Computed values

formula, symmetry, theory, remark, result, observed
BeRbSb, No. 194, r²SCAN+rVV10, -, heat of formation -0.3 eV/atom, -
BaGe7P12, No. 148, r²SCAN+rVV10, -, heat of formation -0.2 eV/atom, -
CdTl2BrCl3, No. 11, PBE, -, heat of formation -1.0 eV/atom, -
SrO4, No. 139, PBE, -, mean atomic volume 16 Å3/atom, -
Fe4Cs6O9, No. 1, r²SCAN+rVV10, -, magnetic moment per atom 0.0 μB/atom, -
CoV2O6, C2/c, r²SCAN+U, the magnetic order is undecided, maximum on-site magnetic moment 2.57 μB; magnetisation μ_0M 0.37 T; energy advantage of parallel spin alignment over the best alternative arrangement 0.0 meV per magnetic atom, "CoV2O6 (C2/m): ordered moment 4.77 μB (for Co, including a large orbital part, at 4 K, by neutron diffraction, on a powder); CoV2O6 (P-1): saturation moment per atom 0.3556 μB (single crystal, in a saturating field, magnetisation)"
Ga4SeS5, P1, DD-RSH-CAM with spin-orbit coupling, -, calculated band gap 3.1 eV, -
BiSc2Se3I3, Pmmn, r²SCAN+D4, -, volumetric mass density 5.02 g cm⁻³, -
TiScO3, No. 62, r2SCAN, -, maximum on-site magnetic moment 0.60 μB; magnetisation μ_0M 0.22 T; energy advantage of parallel spin alignment over the best alternative arrangement 9 meV per magnetic atom, -
LuTbCF2, No. 156, r2SCAN, -, heat of formation -2.7 eV/atom, -
FeNaK3Cl6, No. 167, r²SCAN+U+rVV10, the magnetic order is undecided, maximum on-site magnetic moment 3.62 μB; magnetisation μ_0M 0.00 T; energy advantage of parallel spin alignment over the best alternative arrangement 0.0 meV per magnetic atom, -
AuAgS2, No. 131, HSE06, -, magnetic moment per atom 0.0 μB/atom, -
Ba2CuO2Cl2, I4/mmm, r²SCAN+rVV10, -, volumetric mass density 5.35 g cm⁻³; energy relative to the most stable decomposition products -4 meV per atom; E_coh per atom 4.84 eV/atom, -
TiN, No. 194, r2SCAN, -, heat of formation -1.7 eV/atom, "TiN (B1, Fm-3m): formation enthalpy -336.2 kJ/mol (298 K)"
HgPbCs2Cl6, No. 225, r²SCAN+rVV10, -, heat of formation -1.7 eV/atom, -
CH3BF2, No. 11, r²SCAN+D4, -, volumetric mass density 1.45 g cm⁻³; energy relative to the most stable decomposition products 3 meV per atom, -
MgLiN2, No. 194, r2SCAN, -, magnetic moment per atom 0.0 μB/atom, -
OsSrKO4, No. 129, r2SCAN, -, mean atomic volume 14 Å3/atom, -
Cr2SbO6, No. 163, r2SCAN, -, magnetic moment per atom 0.6 μB/atom, -
K2NiF4-type NiRb2F4, -, r2SCAN, -, volumetric mass density 4.44 g cm⁻³; energy relative to the most stable decomposition products -13 meV per atom; E_coh per atom 4.09 eV/atom, -
NaMn2SbTe, I41md, HSE06, -, calculated smallest valence-to-conduction band separation at the same k-point 1.94 eV; volumetric mass density 4.41 g cm⁻³, -
NbTaI8, No. 9, HSE06, -, calculated band gap 1.2 eV, -
Tl2RhLa, No. 63, PBE, -, magnetic moment per atom 0.0 μB/atom, -
MgCuNa2F7, No. 74, r2SCAN, -, heat of formation -2.8 eV/atom, -